compound  space group  experiment  theory  remark  theoretical electronic band gap [eV]
orthorhombic ZnHoCsTe₃  Cmcm  band gap 2.12 eV (approximate value)  DFT-HSE06  4f levels left out  2.1
orthorhombic Zn₂PN₃  Cmc2₁  band gap 3.8 eV (powder, 295 K, diffuse reflectance)  DFT-HSE06  -  4.2